DFT results

According to PBEsol, Ni3PtSiGe3 in Pm, monoclinic has a volume of 13.6 Å³ per atom. At the revPBE+D3 level, GaAl2N3 in Cm (Cm order with 50% unlike pairs) shows a theoretical smallest direct gap of 3.260 eV. Experiment gives GaAl2N3 (alloy, P63mc) a band gap of 4.87 eV (film, optical transmittance and reflectance). According to PBEsol, In4PSb2As in Pm has a volume of 30.5 Å³ per atom. According to PBEsol, CoPt3Al6 in P3m1 (+2.4% biaxial strain in the (0001) plane) has a density of states within about 0.2 eV of the Fermi level of 0.345 states/eV per atom, an energy relative to the unstrained cell of 15.55 meV/atom and a mean in-plane stress, positive in tension of 6.460 GPa.